compound & space group & system & functional & remark & result & expt. \\
\hline
monoclinic mercuric molybdate & P2/c, no. 13 & - & MS-PBEl & - & m$_{h}$* (harmonic average over directions) 1.054 m_0 & - \\
orthorhombic C$_{6}$H$_{5}$I$_{2}$N & P2$_{1}$2$_{1}$2$_{1}$, no. 19 & +2% biaxial strain in the (010) plane & rVV10 & - & m$_{h}$* (harmonic average over directions) 3.337 m_0; E$_{strain}$ 0.428 meV/atom; half-trace of the in-plane stress tensor (compression negative) 0.228 GPa & - \\
monoclinic Mg$_{2}$PbSnSe$_{4}$ & P2/m, no. 10 & - & TPSS & - & calculated direct band gap 0.682 eV & - \\
B2 MnPd & - & +1.2% biaxial strain in the (001) plane & PBEsol & not the ground state; doubtful & E$_{strain}$ -3.351 meV/atom & - \\
trigonal W$_{4}$IrRhAl$_{6}$ & P-3m1, no. 164 & - & PET-OMat-S (machine-learned potential) & - & cell volume per atom 14.7 Å³ per atom & - \\
monoclinic Sc$_{2}$In$_{2}$P$_{3}$F$_{3}$ & C2, no. 5 & - & HSE06 & - & calculated direct band gap 1.320 eV; median energy of optical excitations 4.258 eV & - \\
CuCN2 & P63/mmc & - & HSE06 & - & cell volume per atom 10.4 Å³ per atom & CuCN2 (Cmcm): volume 10.86 Å³/atom (diffraction) \\
triclinic C$_{16}$H$_{4}$Br$_{4}$N$_{4}$ & P-1, no. 2 & +1.2% biaxial strain in the (100) plane & HSE06+D3 & - & calculated direct band gap 2.361 eV; m$_{h}$* (harmonic average over directions) 1.300 m_0; E$_{strain}$ 0.168 meV/atom; half-trace of the in-plane stress tensor (compression negative) 0.255 GPa & - \\
monoclinic C$_{4}$H$_{12}$CuN$_{2}$O$_{4}$ & P2$_{1}$/c, no. 14 & at 2 GPa & HSE06+D3 & - & calculated band gap E$_{g}$ 3.89 eV & - \\
Cs3RbK2BiAs & P3m1 & - & HSE06 & - & calculated band gap E$_{g}$ 0.44 eV & - \\
Cs2PbHfSe4 & P2/m & - & PBEsol & - & cell volume per atom 31.1 Å³ per atom & - \\
RbTaCl6 & C2/m & - & vdW-DF-C09 & - & m$_{h}$* (harmonic average over directions) 1.508 m_0 & - \\
monoclinic Cu$_{2}$CdSiS$_{2}$Se$_{2}$ & C2, no. 5 & +1.5% shear strain between [100] and [010] & HSE06 & - & m$_{e}$* 0.18 m_0 & - \\
hexagonal MgAl$_{2}$P$_{2}$ & P6$_{3}$/mmc, no. 194 & - & PBEsol & - & bulk modulus K 75 GPa & - \\
rhombohedral SrIn$_{2}$SnO$_{6}$ & R-3, no. 148 & +1% biaxial strain in the (0001) plane, other dimensions held & HSE06 & - & calculated band gap E$_{g}$ 3.81 eV & - \\
HfZrTi$_{2}$Se$_{8}$ & - & two-dimensional structure, +1% uniaxial strain in its plane, at right angles to a shortest lattice vector, other dimensions held & PBEsol & - & electron work function 5.33 eV & - \\